KLiNiP2 [Cmcm, No. 63] by HSE06 => computed E_gap 1.22 eV
MgBe3H8 [P-4, No. 81] by HSE06 => computed E_gap 5.67 eV
Ba9Cr8Si4O30 [R32, No. 155] by r²SCAN+U => computed E_gap 1.97 eV
RbNa2BN2 [I4/mmm, No. 139] by r2SCAN => computed E_gap 2.58 eV
Na2InGaTe4 [I-42m, No. 121] by HSEsol => computed E_gap 1.08 eV
BaMnON [P31, No. 144] by r²SCAN+rVV10 => computed E_gap 0.26 eV
BaCuTeF [P4/nmm] by HSE06 => computed E_gap 2.00 eV; vs measured: band gap 2.3 eV
Sr2PdO3 [Immm, No. 71] by r2SCAN => computed E_gap 0.58 eV
RbBrCl2 [I4/mcm, No. 140] by HSE06 => computed E_gap 3.66 eV
ReGaSi [P4/mmm, No. 123] by r2SCAN => computed E_gap 0.00 eV
Nb2SiTe4 [P21/c, No. 14] by HSE06 => computed E_gap 0.35 eV; vs measured: band gap 0.39 eV (monoclinic layered, 77 K, scanning tunnelling spectroscopy)
CoTeBr [C2/m, No. 12] by HSE06 => computed E_gap 1.38 eV